DFT results

With DFT-r2SCAN, we obtain for Ba4TeSeH4 [Cmmm] (remark: doubtful) a hole mass (harmonic mean over directions) of 1.751 m_e. With DFT-HSE06, we obtain for LaNi4Ge [Cmmm] a density of states within about 0.2 eV of the Fermi level of 0.459 states/eV per atom, a shear modulus (Hill average) of 49.31 GPa, a Young's modulus (Hill average) of 132.0 GPa, a Poisson's ratio (Hill average) of 0.339, a longitudinal speed of sound in a polycrystal of 4.877 km/s and a transverse speed of sound in a polycrystal of 2.409 km/s. Calculations on ScZrGa [I4mm] with PET-OMat-S (machine-learned potential) yield a bulk modulus of 79 GPa. Calculations on Au3NbSe2STe [Cm] with MS1 yield a hole mass (harmonic mean over directions) of 0.390 m_e and an energy of mixing from Au3NbSe3Te and Au3NbS3Te in the R3m structure of -0.712 meV/atom. With DFT-PBEsol, we obtain for ordered In0.2Al0.8P [R3m] a bulk modulus of 82 GPa. With DD-r2SCANH, we obtain for MgGa2Se4 (magnesium gallium selenide) [I-4] a theoretical smallest direct gap of 3.408 eV. When it is measured, the band gap is 2.96 eV (defect chalcopyrite-like, tetragonal, powder, 300 K, UV-Vis-NIR diffuse reflectance). Calculations on B-divanadium pentoxide (+3% shear strain between [001] and [010]) with GW (G0W0 from HSE06) yield a theoretical smallest direct gap of 3.042 eV. In the lab, unstrained V2O5 (Pmmn) shows a smallest direct gap of 2.3 eV (powder, diffuse reflectance). With PBEsol+DMFT, we obtain for NbMoSeTe3 [P3m1] (+3% biaxial strain in the (0001) plane, other dimensions held) a largest lasting moment of a d shell in the paramagnet of 0.358 μB, a largest instantaneous moment of a d shell of 1.810 μB and a mass enhancement of the quasiparticles of 1.225.